Formula, Symmetry, System, Theory, V/N [A^3/atom], lab value
GeO4Sn, P-42_1m, -, rigid-ion Morse (force field), 11, -
InAlSb2, P3m1, -, PET-OMAD-S (machine-learned potential), 32, -
CNdRh3, Pm-3m, -, SevenNet-l3i5 (machine-learned potential), 15, -
Ga2AlAs3, I-4m2, +1% biaxial strain in the (001) plane, GGA-PBE, 24, -
CdZn3O4, Cm, -2% biaxial strain in the (100) plane, GGA-PBEsol, 13, -
CdTe2Zn, R3m, -, PET-OMat-S (machine-learned potential), 33, -
ε-indium monoselenide, -, -2% isotropic strain within the (0001) plane, CHGNet 0.3.0+D3(BJ) (machine-learned potential), 29, -
In2AlN2As, Pm, +0.8% biaxial strain in the (010) plane, GGA-PBEsol, 17, -
cubic perovskite lead titanium oxide, -, -, PBE+SOC, 12, "PbTiO3 (P4mm): volume 12.66 Å³/atom (90 K, diffraction)"
HgCdS2, P3m1, -, PET-OMat-S (machine-learned potential), 27, -
bismuth, Im-3m, -, SCAN, 30, "Bi (R-3m): volume 35.07 Å³/atom (78 K, diffraction)"
Ge7Si, P3m1, -, GGA-PBEsol, 23, -
O6Sc3Y, R3, -, GGA-PBE, 13, -
HgZnTe2, P3m1, -, Stillinger-Weber (force field), 31, -
Al3Cu, P6_3/mmc, -, GGA-PBE, 16, -
CoPdSi2, P2_1, -, GGA-PBEsol, 12, -
Ga5Lu3Ni, P-62m, -, MS2, 18, -
Ca2O6SbTa, P4/mmm, -, r²SCAN, 14, -
wurtzite ZnTe, P63mc, at 4 GPa, SCAN, 26, ZnTe (P63mc) at ambient pressure: volume 27.59 Å³/atom (diffraction)
FeNi3Si4, R3, -, MACE-MPA-0 (machine-learned potential), 11, -
Hf3O8Zr, I-42m, -, GGA-PBE, 11, -
CoNiPt, Imm2, -2% isotropic strain within the (001) plane, EAM (force field), 12, -
CdMgS2, R3m, -2% isotropic strain within the (0001) plane, PET-OMat-S (machine-learned potential), 24, -
gallium(III) arsenide, P6_3/mmc, -, LDA, 19, GaAs (F-43m): volume 22.59 Å³/atom (diffraction)
GePb2Sn, P-4m2, -1% [110] uniaxial strain, GGA-PBEsol, 35, -
Cr3MoO8, P2/m, -0.8% [001] uniaxial strain, GGA-PBEsol, 10, -
Ge3IrPd3Pt2, Pm, +3% isotropic strain within the (010) plane, GGA-PBEsol, 15, -
GeO3Sn, Amm2, pressure: 7.5 GPa, GGA-PBE, 13, -
sulvanite copper tantalum sulfide, -, -, PET-MAD-S 1.6 (machine-learned potential), 21, -
Al2GaN3, P3m1, -, MACE-MPA-0 (machine-learned potential), 11, -
CaCu2ZrS4, Pc, +2.4% biaxial strain in the (100) plane, GGA-PBEsol, 18, -
In2NP, P-4m2, -, LDA, 20, -